First-principles data

At the r2SCAN level, rock-salt SnSb [Fm-3m] (+0.5% uniaxial strain along [001]) shows a cell volume per atom of 29.0 Å³/atom. When unstrained SnSb (Fm-3m) is measured, the volume is 28.79 Å³/atom (diffraction). At the MACE-MPA-0 (machine-learned potential) level, HgO₂SeZr [P4/mmm] shows a bulk modulus B of 90 GPa. At the PET-MAD-S 1.6 (machine-learned potential) level, A7 Sb (biaxially strained by +1.5% in the (0001) plane) (remark: without LO-TO splitting) shows an ω_max(Γ) of 156 cm⁻¹. Experiment gives unstrained Sb (R-3m) a highest zone-centre phonon of 150.8 cm⁻¹ (single crystal, 290 K, femtosecond pump-probe reflectivity). At the LDA level, Ag4ClI3 [P3m1] (remark: doubtful: it includes the strain energy of another functional's geometry) shows a heat of formation of -0.40 eV/atom. According to GFN1-xTB (tight binding), ordered W₀.₇₅Mo₀.₂₅S₂ [Pmm2] ((010) biaxial strain, ε∥ = +1.6%, ε⊥ = 0) has a calculated min. direct gap of 1.385 eV. Measurements on W0.75Mo0.25S2 (alloy, P63/mmc) find an optical gap of 1.9 eV (1 layer, reflectance contrast at room temperature). At the SCAN level, NiZnInBi intermetallic [P3m1] ((0001) biaxial strain, ε∥ = +1.5%, ε⊥ = 0) shows a density of states N(E) averaged over approximately EF ± 0.2 eV of 0.385 states/eV per atom and a mean Fermi velocity ⟨vF⟩ of 8.002 10⁵ m/s. According to PBEsol, GeHf₂O₁₀Zr₂ [R3̄m] has a heat of formation of -2.99 eV/atom. At the r2SCAN level, manganese nickel bismuth phosphide (Mn₃Ni₃BiP₂) [P6̄] shows a density of states N(E) averaged over approximately EF ± 0.2 eV of 0.429 states/eV per atom, a DOS spin polarization near EF of -2.95 % and a largest on-site spin moment of 3.508 μB. At the PBEsol level, Na₉Ga₄ intermetallic [Cmcm] (biaxially strained by +1% in the (001) plane) shows a ΔE vs. the undeformed cell of 0.712 meV per atom and a mean in-plane stress σ∥ (positive = tensile) of 0.437 GPa. At the SevenNet-l3i5 (machine-learned potential) level, SrMg₂Bi₂ intermetallic [P3̄m1] shows an elastic modulus C44 of 13.65 GPa, a VRH Poisson's ratio of 0.341, a polycrystalline longitudinal sound velocity of 2.925 km s⁻¹, a transverse acoustic velocity vT in polycrystalline form of 1.436 km s⁻¹ and a θD from elastic constants of 149.8 K. According to LDA, tin iodide (SnI₄) [P4̄3m] has a minimum optical phonon frequency ω_min at the Γ point (imaginary modes negative) of 35.81 cm⁻¹. According to PBE+U, silver vanadium aluminum oxide (Ag₂VAlO₄) [Imma] has a largest on-site spin moment of 1.930 μB. At the rev-vdW-DF2 level, aluminum nitride (AlN) [P6₃/mmc] shows a cell volume per atom of 15.5 Å³/atom. When AlN (P63mc) is measured, the volume is 10.43 Å³/atom (diffraction). According to PET-OMAD-S (machine-learned potential), Al₄BiP₃ [Amm2] has a minimum optical phonon frequency ω_min at the Γ point (imaginary modes negative) of 40.90 cm⁻¹. According to SevenNet-0 (machine-learned potential), chromium hafnium carbide (CrHfC₂) [R3̄m] has a heat of formation of -0.41 eV/atom. According to PET-MAD-S 1.6 (machine-learned potential), AlZr [P-6m2] (remark: without LO-TO splitting) has an ω_max(Γ) of 329 cm⁻¹. According to LDA, BiGe₂SbTe₅ [R3m] (at 3 gigapascals) has a calculated energy band gap of 0.00 eV. At the PBEsol level, LiGaVS4 [Imma] shows a heat of formation of -0.85 eV/atom. At the Stillinger-Weber (force field) level, Cd₃Hg₃S₄Se₂ [P3m1] shows a cell volume per atom of 25.9 Å³/atom. According to PBE0@PBE, N₂SiZn [P3m1] (at 5 gigapascals) has a calculated energy band gap of 3.14 eV. At the r2SCAN level, Pb8S3Se5 [P2/m] shows a heat of formation of -0.67 eV/atom. According to PET-OMat-S (machine-learned potential), sodium bismuth selenide (NaBiSe₂) [R3̄m] has a heat of formation of -0.73 eV/atom. According to PBEsol, RhPtAl₂ intermetallic [P4/mmm] has a heat of formation of -1.01 eV/atom. According to PBE, NaZnAs [P4/nmm] (+2.25% biaxial strain in the (001) plane) (remark: without LO-TO splitting) has an ω_max(Γ) of 210 cm⁻¹.